r2SCAN gives AlBP2 [P3m1] (+2% biaxial strain in the (0001) plane, other dimensions held) a mean NN distance of 2.119 Å, a minimum first-shell coordination distance d_min of B of 1.991 Å and a distance from B to its farthest first-shell neighbor of 2.164 Å.

PBE gives TeMoO6 [Pmm2, #25] (at 3 GPa) (remark: doubtful) an average DOS within approximately ±0.2 eV of the Fermi level of 0.084 states/eV per atom.

PBE+D3(BJ) predicts that chalcopyrite LiInTe2 [I-42d, #122] (remark: doubtful: it includes the strain energy of another functional's geometry) has an enthalpy of formation of -0.7 eV/atom.

PBE+D3(BJ) predicts that Ge3SiO8 [R-3] has an electron effective mass m* of 0.21 m_e.

PBE predicts that VNbCO [R3m, #160] (remark: without LO-TO splitting) has a top zone-centre optical mode of 720 cm-1.

PBEsol gives LiScO2 [P41212] an incompressibility of 70 GPa.

LDA gives Bi2NbTe3 [P-3m1] (remark: doubtful: it includes the strain energy of another functional's geometry) an enthalpy of formation of 0.2 eV/atom.

PBE gives Cs4BiTaCl12 [R-3m, #166] (+0.5% biaxial strain in the (0001) plane) (remark: doubtful) a lattice parameter c of 38.43 Å.

PBE0 predicts that Sn2AlTaO6 [P4/mmm, #123] has a theoretical electronic band gap of 2.9 eV.

PBE+D4 predicts that a two-dimensional crystal of InTe has an EA of 3.5 eV.

HSE06@PBE gives PbHfO3 [I4/m, #87] a theoretical direct band gap of 3.395 eV. In experiments on PbHfO3 (perovskite, Pbam), the band gap is 3.4 eV (optical measurement).

r2SCAN predicts that rock-salt SnAs [Fm-3m] has a mean atomic volume of 24 Å3/atom.

PBE+SOC gives tetragonal WO3 [P4/nmm, #129] (-1% biaxial strain in the (100) plane) (remark: doubtful: it includes the strain energy of another functional's geometry) an energy difference ΔE with respect to the unstrained lattice of 6.707 meV/atom.

PBE gives NaYbSe2 [R-3m, #166] (-1% uniaxial strain along [1-100]) a frequency of the lowest Γ-point optical mode (negative values denote imaginary frequencies) of 102.4 cm-1.

PET-OMat-S (machine-learned potential) gives RbLaS2 [R-3m, #166] (+2% biaxial strain in the (0001) plane) a mean atomic volume of 32 Å3/atom. Experiment gives unstrained RbLaS2 (R-3m) a volume of 30.54 Å³/atom (293 K, diffraction).

PBEsol predicts that ZnHgSTe [Pmm2, #25] has a theoretical electronic band gap of 0.0 eV.

AM05 predicts that CdSnTe2 [Cmmm, #65] (remark: doubtful) has an average DOS within approximately ±0.4 eV of the Fermi level of 0.217 states/eV per atom.

SevenNet-0 (machine-learned potential) gives ZrTaSi4 [Amm2, #38] an incompressibility of 150 GPa.

rev-vdW-DF2 gives rock-salt SiC an enthalpy of formation of 0.5 eV/atom. Experimentally, SiC (phase not stated) has a formation enthalpy of -15 kcal/mol (298 K).

mBJ predicts that YAlN2 [P-4m2, #115] has a directionally averaged hole effective mass (harmonic mean) of 1.270 m_e.

PET-OMat-S (machine-learned potential) gives 4H-Ge [P63/mmc, #194] a G_VRH of 41.16 GPa, a Hill Young's modulus EH of 98.52 GPa, a C11 of 112.7 GPa, a C12 of 30.98 GPa, a C13 of 17.81 GPa and a C33 of 128.8 GPa. In the lab, Ge (Fd-3m) shows a shear modulus of 54.5 GPa (isotropic aggregate from single-crystal elastic data) and a Young's modulus of 138 GPa.

r2SCAN gives LiAgAu2Cl8 [P-1, #2] a directionally averaged hole effective mass (harmonic mean) of 2.693 m_e.

CHGNet 0.3.0 (machine-learned potential) predicts that NaRb3H4 [Pmmm, #47] (+1% uniaxial strain along [010], other dimensions held) has an energy difference ΔE with respect to the unstrained lattice of 0.218 meV/atom and a tension-positive uniaxial stress of 0.279 GPa.

PBE0 predicts that ScIn3O6 [R3, #146] (+3% biaxial strain in the (0001) plane) has a theoretical direct band gap of 4.192 eV.

LDA gives Chevrel-phase Mo6PbS8 (-1.5% biaxial strain in the (0001) plane) (remark: doubtful) an average DOS within approximately ±0.4 eV of the Fermi level of 0.453 states/eV per atom.

r2SCAN predicts that TaNbN2 [P-6m2, #187] has an average DOS within approximately ±0.2 eV of the Fermi level of 0.168 states/eV per atom and a mean Fermi velocity ⟨vF⟩ of 4.617 10⁵ m/s.

PBE predicts that Na2Co3Au [P63/mmc] has a magnetization M of 0.8 μB per atom.

PBE gives FeCo2Ni4Au [Pmm2, #25] a magnetization M of 1.1 μB per atom.

MACE-MPA-0 (machine-learned potential) gives BaAuBi [P63/mmc, #194] a G_VRH of 19.35 GPa, a Hill Young's modulus EH of 49.23 GPa, a C11 of 71.55 GPa, a C12 of 30.90 GPa, a C13 of 21.61 GPa and a C33 of 44.90 GPa.

PET-MAD-S 1.6+D3(BJ) (machine-learned potential) gives Zn8S7Se [Pm, #6] (-1.5% uniaxial strain along [010]) an energy difference ΔE with respect to the unstrained lattice of 1.394 meV/atom and a tension-positive uniaxial stress of -1.458 GPa.

PBEsol predicts that Au2GaBSi2 [P-6m2, #187] has a mass density of 9.302 g cm⁻³, a mean NN distance of 2.413 Å, an a of 3.829 Å, a lattice parameter c of 7.459 Å and an average of the 13 shortest interatomic distances from the Au site of 2.940 Å.

HSE06 gives Ba2ZrTiO6 [Fm-3m] a theoretical electronic band gap of 3.8 eV. Experimentally, Ba2ZrTiO6 (alloy, Pm-3m) has a band gap of 3.3 eV (diffuse reflectance).